{"compound": "hexagonal LaPt4Zn", "space_group": "P-6m2", "method": "r2SCAN+SOC", "density of states within about 0.2 eV of the Fermi energy [states/eV per atom]": 0.626}
{"compound": "cubic TiIrAgGa", "space_group": "F-43m", "method": "LDA", "density of states within about 0.2 eV of the Fermi energy [states/eV per atom]": 0.830, "Fermi-surface average of vF [10⁵ m/s]": 2.883}
{"compound": "tetragonal CaTiNiAs2", "space_group": "I-4m2", "method": "GGA-PBEsol", "density of states within about 0.2 eV of the Fermi energy [states/eV per atom]": 0.249, "GH [GPa]": 25.28, "Young's modulus (Voigt–Reuss–Hill average) [GPa]": 68.12, "C11 [GPa]": 131.4, "C12 [GPa]": 64.24, "C13 [GPa]": 54.58}
{"compound": "rock-salt WC", "method": "r2SCAN-L", "density of states within about 0.2 eV of the Fermi energy [states/eV per atom]": 0.547}
{"compound": "hexagonal Cu3Ag3Al2", "space_group": "P-62m", "system": "in the unit cell of Au3Ag3Al2", "method": "LDA", "density of states within about 0.2 eV of the Fermi energy [states/eV per atom]": 0.263}
{"compound": "orthorhombic K2AuBr2Cl2", "space_group": "Cmmm", "system": "-1% isotropic strain within the (001) plane", "method": "r2SCAN+D4+SOC", "density of states within about 0.2 eV of the Fermi energy [states/eV per atom]": 0.438, "elastic strain energy [meV atom⁻¹]": 0.696, "mean in-plane stress (negative in compression) [GPa]": -0.389}
{"compound": "cubic Co5Al3", "space_group": "Im-3m", "method": "GGA-PBEsol", "density of states within about 0.2 eV of the Fermi energy [states/eV per atom]": 1.120, "spin polarisation in the vicinity of the Fermi level [%]": -37.64, "GH [GPa]": 72.16, "Young's modulus (Voigt–Reuss–Hill average) [GPa]": 192.4, "C11 [GPa]": 230.7, "C12 [GPa]": 172.4}
{"compound": "IrAgCu2Al4", "space_group": "Cmm2", "system": "on the lattice of IrCoCu2Al4", "method": "HSE06", "density of states within about 0.2 eV of the Fermi energy [states/eV per atom]": 0.225}
{"compound": "IrSnTe4", "space_group": "C2/m", "system": "+3% uniaxial strain along [001]", "method": "LDA", "density of states within about 0.2 eV of the Fermi energy [states/eV per atom]": 0.429, "elastic strain energy [meV atom⁻¹]": 6.464, "uniaxial tensile stress (negative in compression) [GPa]": 2.482}
{"compound": "tetragonal Rh2IrSb", "space_group": "I4/mmm", "system": "in the unit cell of Rh2CoSb", "method": "LDA", "density of states within about 0.2 eV of the Fermi energy [states/eV per atom]": 1.359, "Fermi-surface average of vF [10⁵ m/s]": 2.300}
{"compound": "tetragonal YScGa2N4", "space_group": "P4/mmm", "method": "HSE06", "density of states within about 0.2 eV of the Fermi energy [states/eV per atom]": 0.023, "GH [GPa]": 138.2, "Young's modulus (Voigt–Reuss–Hill average) [GPa]": 336.0, "C11 [GPa]": 347.1, "C12 [GPa]": 118.5, "C13 [GPa]": 122.8}
{"compound": "trigonal ZrTiSnSe6", "space_group": "P3m1", "system": "uniaxial [0001] strain of +1.5%", "method": "LDA (VWN)", "density of states within about 0.2 eV of the Fermi energy [states/eV per atom]": 0.139}
{"compound": "TiAl", "space_group": "P-6m2", "method": "optB88-vdW", "density of states within about 0.2 eV of the Fermi energy [states/eV per atom]": 1.292, "Fermi-surface average of vF [10⁵ m/s]": 2.837}
{"compound": "tetragonal ScZrSi2As2", "space_group": "P4mm", "method": "WC", "density of states within about 0.2 eV of the Fermi energy [states/eV per atom]": 0.522}
{"compound": "trigonal TiMoS2Te2", "space_group": "P3m1", "system": "[11-20], [0001] shear strain component = +3%", "method": "rVV10", "density of states within about 0.2 eV of the Fermi energy [states/eV per atom]": 0.394, "elastic strain energy [meV atom⁻¹]": 0.482, "shear component of the stress tensor [GPa]": 0.196}
{"compound": "hexagonal MnCoGe", "system": "uniaxial [11-20] strain of +3%", "method": "HSE06", "density of states within about 0.2 eV of the Fermi energy [states/eV per atom]": 0.338, "spin polarisation in the vicinity of the Fermi level [%]": -23.07, "largest single-site spin moment (m_max) [Bohr magnetons]": 3.988, "elastic strain energy [meV atom⁻¹]": 7.385, "uniaxial tensile stress (negative in compression) [GPa]": 5.770, "expt.": "MnCoGe (hexagonal Ni2In-type, P63/mmc): ordered moment 2.4 μB (for Mn, NMR)"}
{"compound": "Na2SnAs2", "space_group": "P-3m1", "method": "r²SCAN", "density of states within about 0.2 eV of the Fermi energy [states/eV per atom]": 0.223}
{"compound": "tetragonal Nb5Ag", "space_group": "P4/mmm", "system": "in the unit cell of Nb5Cu", "method": "HSE06", "density of states within about 0.2 eV of the Fermi energy [states/eV per atom]": 0.735}
{"compound": "monoclinic CoSnSi", "space_group": "P2_1/m", "method": "AM05", "density of states within about 0.2 eV of the Fermi energy [states/eV per atom]": 0.346}
{"compound": "Y4PSb3", "space_group": "Cmmm", "method": "LDA", "density of states within about 0.2 eV of the Fermi energy [states/eV per atom]": 0.150}
{"compound": "AuSnSb2", "space_group": "Cmmm", "method": "LDA", "density of states within about 0.2 eV of the Fermi energy [states/eV per atom]": 0.448, "Fermi-surface average of vF [10⁵ m/s]": 9.497}
{"compound": "tetragonal ordered LaRuGe0.5Si0.5", "space_group": "P4mm", "system": "external pressure of 4 GPa", "method": "PBEsol+SOC", "density of states within about 0.2 eV of the Fermi energy [states/eV per atom]": 0.758}
{"compound": "In2AlGaSe4", "space_group": "I-42m", "method": "rSCAN", "density of states within about 0.2 eV of the Fermi energy [states/eV per atom]": 0.030}
{"compound": "tetragonal Ta2Se", "space_group": "P4/nmm", "system": "+1% isotropic strain within the (001) plane", "method": "LDA", "density of states within about 0.2 eV of the Fermi energy [states/eV per atom]": 0.541, "elastic strain energy [meV atom⁻¹]": 3.567, "mean in-plane stress (negative in compression) [GPa]": 3.656}